GGA-PBEsol gives Ti3V3C4 (space group P3m1) a volume of 11 Å³ per atom. r²SCAN gives YRuPO (space group P4/nmm) (+0.5% biaxial strain in the (001) plane) a volume of 16 Å³ per atom. rev-vdW-DF2 predicts that PtV2Se6 (space group C2/m) (spin-polarized, FM) has a magnetic moment of 0.1 μB per atom. r²SCAN predicts that GaBr2I (space group P63/mmc) (remark: doubtful: it relaxed to a cell whose proportions differ from the given one's by over 8%) has a volume of 41 Å³ per atom. HSE gives TiIrCu4 (space group F-43m) ((001) in-plane biaxial strain of +2.4%, no out-of-plane cell relaxation) a calculated band gap of 0.0 eV. N12 predicts that C16H10HgN4O2 (space group P-1) (remark: doubtful: it includes the strain energy of another functional's geometry) has a formation energy of -0.1 eV per atom. LDA+U predicts that Fe-langasite Sr3Fe3Si2SbO14 (magnetic ordering: UUD) has a largest spin moment on one atom of 3.683 μB and an energy relative to the parallel start of -27.77 meV per Fe atom. In the lab, Sr3Fe3Si2SbO14 (P321) shows an ordered moment of 4.31 μB (for Fe, 1.8 K, neutron powder diffraction). GGA-PBEsol gives Rh3Zn (space group Imm2) (under biaxial strain of +1.5% in the (100) plane) a volume of 14 Å³ per atom. HSE gives CaInI3 (space group R3m) a calculated smallest direct gap of 4.218 eV. MACE-MPA-0 (machine-learned potential) predicts that MoNi2Cu (space group I4/mmm) has a formation energy of 0.1 eV per atom. MACE-MPA-0 (machine-learned potential) gives CaTa2O6 (space group P4/mmm) a volume of 14 Å³ per atom. In the lab, CaTa2O6 (Pnma) shows a volume of 12.41 Å³/atom (diffraction). LDA gives ordered In0.25Ga0.75Sb0.5As0.5 (space group P3m1) (remark: doubtful: it includes the strain energy of another functional's geometry) a formation energy of -0.1 eV per atom.